Formula & Space group & Case & experiment & Functional & Result \\
\hline
rhombohedral CGeSi$_2$ & R3m & -0.5% biaxial strain in the (0001) plane & - & DFT-PBE & a-axis lattice constant 3.441 Å; cell parameter along the c axis 17.91 Å; crystallographic density D$_x$ 3.819 g/cm^3; mean NN distance 2.043 Å; shortest C–neighbor distance in the first coordination shell 1.914 Å; longest center-to-vertex distance in the C coordination polyhedron 2.058 Å \\
InAlAs2 & P3m1 & - & - & DFT (r2SCAN) & a-axis lattice constant 4.151 Å; cell parameter along the c axis 6.847 Å; crystallographic density D$_x$ 4.740 g/cm^3; mean NN distance 2.504 Å \\
W4Se5Te3 & Cm & +0.75% uniaxial strain along [001] & - & PBE+D3(BJ) & a-axis lattice constant 27.08 Å; b 3.357 Å; cell parameter along the c axis 5.844 Å; crystallographic density D$_x$ 9.648 g/cm^3; mean NN distance 2.583 Å; shortest Te–neighbor distance in the first coordination shell 2.716 Å \\
hexagonal C$_2$TaV & P$\bar{6}$ & at 10 GPa & - & DFT-PBEsol & a-axis lattice constant 4.906 Å; cell parameter along the c axis 5.805 Å; crystallographic density D$_x$ 10.53 g/cm^3; mean NN distance 2.036 Å; shortest V–neighbor distance in the first coordination shell 1.988 Å; longest center-to-vertex distance in the V coordination polyhedron 2.063 Å \\
MgZnO2 & Pmn21 & - & - & DFT-PBE & a-axis lattice constant 3.301 Å; b 5.674 Å; cell parameter along the c axis 5.244 Å; crystallographic density D$_x$ 4.115 g/cm^3; mean NN distance 1.990 Å \\
rhombohedral ordered Sn$_{0.8}$Ge$_{0.2}$S$_{0.6}$Te$_{0.4}$ & R3m & -1% biaxial strain in the (0001) plane & - & DFT-PBE & a-axis lattice constant 4.184 Å; cell parameter along the c axis 53.37 Å; crystallographic density D$_x$ 5.534 g/cm^3; mean NN distance 2.881 Å; shortest S–neighbor distance in the first coordination shell 2.706 Å; longest center-to-vertex distance in the S coordination polyhedron 3.082 Å \\
rhombohedral KNbSe$_3$ & R3m & at 4.5 GPa & - & DFT (r2SCAN) & a-axis lattice constant 7.060 Å; cell parameter along the c axis 8.824 Å; crystallographic density D$_x$ 4.825 g/cm^3; mean NN distance 2.599 Å; shortest Nb–neighbor distance in the first coordination shell 2.368 Å; longest center-to-vertex distance in the Nb coordination polyhedron 2.368 Å \\
Pb2HfTiS6 & Pmm2 & - & - & DFT-PBE & a-axis lattice constant 4.781 Å; b 9.496 Å; cell parameter along the c axis 5.704 Å; crystallographic density D$_x$ 5.343 g/cm^3; mean NN distance 2.453 Å; shortest Ti–neighbor distance in the first coordination shell 2.152 Å \\
RbKAs2F12 & P-1 & +1.6% biaxial strain in the (001) plane & - & DFT-PBEsol & a-axis lattice constant 5.080 Å; b 5.083 Å; cell parameter along the c axis 9.939 Å; crystallographic density D$_x$ 3.364 g/cm^3; mean NN distance 1.905 Å; shortest As–neighbor distance in the first coordination shell 1.752 Å \\
BaMnSe2O7 & Ama2 & - & - & PBE+U & a-axis lattice constant 5.435 Å; b 15.25 Å; cell parameter along the c axis 7.665 Å \\
triclinic ordered Hf$_{0.5}$Zr$_{0.5}$N & P$\bar{1}$ & - & - & DFT-PBEsol & a-axis lattice constant 3.143 Å; b 5.445 Å; cell parameter along the c axis 6.255 Å; crystallographic density D$_x$ 10.68 g/cm^3; mean NN distance 2.251 Å \\
trigonal CGe$_2$Si$_2$Sn & P3m1 & - & - & DFT-PBEsol & a-axis lattice constant 3.679 Å; cell parameter along the c axis 19.57 Å; crystallographic density D$_x$ 4.807 g/cm^3; mean NN distance 2.258 Å \\
high quartz (O$_2$Si) & - & +0.8% biaxial strain in the (0001) plane & unstrained O2Si (high quartz (hexagonal, called α in source), P6222): density = 2.533 g/cm³ (high-temperature form); unstrained O2Si (β-quartz, P6222): a = 5.01, c = 5.446 Å & DFT-PBEsol & a-axis lattice constant 5.127 Å; cell parameter along the c axis 5.513 Å; crystallographic density D$_x$ 2.385 g/cm^3; mean NN distance 1.619 Å; shortest Si–neighbor distance in the first coordination shell 1.619 Å; longest center-to-vertex distance in the Si coordination polyhedron 1.619 Å \\
As8Te9 & R-3m & -0.5% biaxial strain in the (0001) plane & - & PBE+D3(BJ) & a-axis lattice constant 4.006 Å; cell parameter along the c axis 95.38 Å; crystallographic density D$_x$ 6.567 g/cm^3; mean NN distance 2.823 Å; shortest As–neighbor distance in the first coordination shell 2.626 Å; longest center-to-vertex distance in the As coordination polyhedron 2.960 Å \\
monoclinic ordered ZnSi$_{0.5}$Ge$_{0.5}$P$_2$ & Pc & - & - & DFT (r2SCAN) & a-axis lattice constant 6.249 Å; b 6.517 Å; cell parameter along the c axis 9.850 Å; crystallographic density D$_x$ 3.804 g/cm^3; mean NN distance 2.284 Å; conventional unit-cell parameter β 129.3 deg \\
trigonal C$_3$GeSi$_3$Sn & P3m1 & - & - & rev-vdW-DF2 & a-axis lattice constant 3.218 Å; cell parameter along the c axis 25.40 Å; crystallographic density D$_x$ 4.544 g/cm^3; mean NN distance 2.002 Å; shortest Sn–neighbor distance in the first coordination shell 2.052 Å; longest center-to-vertex distance in the Sn coordination polyhedron 2.269 Å \\
tetragonal Ru$_2$TaTi & P4/mmm & at 4 GPa & - & DFT-PBEsol & a-axis lattice constant 3.056 Å; cell parameter along the c axis 6.221 Å; crystallographic density D$_x$ 12.31 g/cm^3; mean NN distance 2.645 Å; shortest Ru–neighbor distance in the first coordination shell 2.627 Å; longest center-to-vertex distance in the Ru coordination polyhedron 3.234 Å \\
IrCu2In & R3m & at 2.5 GPa & - & DFT (r2SCAN) & a-axis lattice constant 4.277 Å; cell parameter along the c axis 21.45 Å; crystallographic density D$_x$ 12.73 g/cm^3; mean NN distance 2.575 Å; average distance from the In site to its first coordination shell 2.747 Å \\
tetragonal CrCuF$_8$Na$_4$ & P4/mmm & - & - & PBE+U & a-axis lattice constant 4.114 Å; cell parameter along the c axis 11.80 Å \\
orthorhombic AlO$_4$Ta & Pbcn & - & a = 4.473, b = 11.308, c = 4.775 Å (diffraction, on the paper's own axes), density = 7.47 g/cm³ (alumotantite) & DFT-PBEsol & a-axis lattice constant 4.474 Å; b 11.30 Å; cell parameter along the c axis 4.767 Å; crystallographic density D$_x$ 7.495 g/cm^3; mean NN distance 1.891 Å; shortest interatomic distance involving Al 1.878 Å \\
Ge2Ga2Te5 & P-3m1 & +2% biaxial strain in the (0001) plane & - & r2SCAN+rVV10 & a-axis lattice constant 4.170 Å; cell parameter along the c axis 16.43 Å; crystallographic density D$_x$ 6.192 g/cm^3; mean NN distance 2.837 Å; shortest Te–neighbor distance in the first coordination shell 2.741 Å; longest center-to-vertex distance in the Te coordination polyhedron 3.093 Å \\
Ag2NiSn & F-43m & - & - & DFT-PBEsol & a-axis lattice constant 6.357 Å; crystallographic density D$_x$ 10.17 g/cm^3; mean NN distance 2.753 Å; shortest Sn–neighbor distance in the first coordination shell 2.753 Å; longest center-to-vertex distance in the Sn coordination polyhedron 2.753 Å \\
cubic ordered Sr$_{0.5}$Ca$_{0.5}$SnO$_3$ & Fm$\bar{3}$m & at 2.5 GPa & - & DFT (r2SCAN) & a-axis lattice constant 8.053 Å; crystallographic density D$_x$ 5.865 g/cm^3; mean NN distance 2.180 Å; shortest Ca–neighbor distance in the first coordination shell 2.847 Å; longest center-to-vertex distance in the Ca coordination polyhedron 2.847 Å; ΔV/V$_0$ -1.421 % \\
trigonal ordered Cd$_{0.5}$Hg$_{0.5}$Te & P3m1 & - & - & DFT-PBEsol & a-axis lattice constant 4.586 Å; cell parameter along the c axis 7.516 Å; crystallographic density D$_x$ 6.892 g/cm^3; mean NN distance 2.809 Å \\